MoIr₃ (P6₃/mmc, No. 194) by r2SCAN => volume 14.4 Å³/atom; vs lab value: volume = 14.29 Å³/atom (diffraction)
KY2CuS4 (Cmcm) by HSE06 => volume 22.9 Å³/atom; vs lab value: volume = 22.50 Å³/atom (diffraction)
LiYbBi (P6₃mc, No. 186) by r²SCAN+rVV10 => volume 24.6 Å³/atom
hexagonal FeInO₃ by r²SCAN+U => volume 11.8 Å³/atom; vs lab value: volume = 11.67 Å³/atom (296 K, diffraction)